First-principles data

Task: estimate the GGA-PBE result for chalcopyrite AgGaSe2 (I-42d).
Answer: a 6.052 Å and c-axis lattice parameter 11.28 Å
Measurements on it find a = 5.985, c = 10.9 Å (chalcopyrite, 298 K).

Q: What does PET-OMat-S (machine-learned potential) give for PdNiSi₂ (Pmn2₁)?
A: The cell volume per atom is 13.6 Å³ per atom.

Q: What does revPBE+D3(BJ) give for KHgSb (112̄0) (P6₃/mmc) (9.6 Å thick film)?
A: The computed lowest direct band-gap energy E_dir is 0.831 eV.

Task: estimate the HSE result for PbSnSe₂ (R3̄m).
Answer: computed bandgap 0.21 eV

Q: What does GGA-PBEsol give for the (11-20) surface of ScYAlN3 (P3m1) (6.3 Å film)?
A: The CBM depth below vacuum is 2.06 eV.

Task: estimate the vdW-DF result for Se incorporated on the Te sublattice in ordered SnS₁.₅Te₀.₅ (P3m1) (substitution level 1/4).
Answer: density of states within about 0.4 eV of the Fermi energy 0.202 states/eV per atom

Q: What does GGA-PBE give for a neutral N interstitial in L12 AuCu3 (Pm-3m) (32-atom cell, Au-rich) (remark: doubtful)?
A: The energy of formation is 1.87 eV.

Q: What does MACE-MPA-0 (machine-learned potential) give for cuprite (Cu₂O)?
A: The cell volume per atom is 13.2 Å³ per atom.
Measurements on it find a volume of 12.96 Å³/atom (diffraction).

Task: estimate the optB88-vdW result for N substituting for O (site 1 of 2) in Ti3NiO6 (R3) (8.33% N).
Answer: total spin moment per cell 1 μB and largest single-site spin moment (m_max) 1.081 μB

Q: What does LDA give for Zr3N4 (Fd-3m)?
A: The computed bandgap is 0.47 eV.
In the lab, Zr3N4 (cubic (c-Zr3N4), I-43d) shows a band gap of 1.6 eV.

Task: estimate the LDA result for Si substituting for P in Ca3P2O8 (R-3m) (25% Si).
Answer: total spin moment per cell 0.992 μB and largest single-site spin moment (m_max) 0.149 μB

Task: estimate the MACE-MPA-0+D3(BJ) (machine-learned potential) result for ordered In₀.₅Ga₀.₅AlO₃ (Cm).
Answer: formation energy from the elements -2.44 eV per atom

Task: estimate the rev-vdW-DF2 result for an atomically thin sheet of GeH.
Answer: CBM depth below vacuum 3.30 eV

Q: What does GGA-PBE give for Mn (111) (Fm3̄m) (10.1 Å thick film) (remark: doubtful)?
A: The density of states within about 0.2 eV of the Fermi energy is 1.277 states/eV per atom.

Task: estimate the GGA-PBEsol result for the (110) surface of Ru (Fm-3m) (6.7 Å film).
Answer: mean NN distance 2.541 Å, height difference between the highest and lowest nuclei in the film 5.042 Å and shortest interatomic distance 2.521 Å

Task: estimate the PBE0 result for Ta incorporated on the Sn sublattice (site 2 of 4) in ordered SnS₁.₂₅Se₀.₇₅ (P3m1) (with 8.33% tantalum) (remark: doubtful: the step to a band edge, which was taken from another method's bands, may not hold here).
Answer: computed energy of the lowest unoccupied state relative to the highest occupied state 0.000 eV

Q: What does GGA-PBE give for Ba₂BiSb₂ (001) (Immm) (5.0 Å thick film)?
A: The workfunction is 1.66 eV.

Task: estimate the vdW-DF-cx result for La incorporated on the Ba sublattice (13-fold site) in Ba₅Si₃ (P4/ncc) (substitution level 1/20).
Answer: density of states within about 0.4 eV of the Fermi energy 0.594 states/eV per atom

Task: estimate the r²SCAN result for a neutral Hf-on-Zr antisite in a sheet of HfZrSe4 (24-atom cell).
Answer: CBM depth below vacuum 5.01 eV

Task: estimate the LAK result for a sheet of Ge2Sc2S5 (P-3m1) (1 layer) (remark: doubtful: it includes the strain energy of another functional's geometry).
Answer: formation energy from the elements -1.18 eV per atom

Q: What does PET-OMat-S (machine-learned potential) give for Ga4Sb3P (P-43m)?
A: The cell volume per atom is 27.6 Å³ per atom.

Task: estimate the GGA-PBE result for CaZrNb₂O₈ (C2).
Answer: a 6.999 Å, cell parameter along the b axis 10.94 Å, c-axis lattice parameter 5.057 Å, D_calc 5.125 g/cm³, mean NN distance 1.952 Å and average nearest-neighbor distance around Ca (CN = 8) 2.402 Å

Q: What does LDA give for a neutral Ag-on-Se antisite in chalcopyrite AgInSe2 (I-42d) (32-atom cell)?
A: The computed largest energy gap near the Fermi level is 0.382 eV and the computed energy of the lowest unoccupied state relative to the highest occupied state is 0.000 eV.
In the lab, undoped AgInSe2 (chalcopyrite, I-42d) shows a band gap of 1.24 eV.

Task: estimate the PET-OMat-S (machine-learned potential) result for Al3In2BN6 (P1).
Answer: compression modulus 183 GPa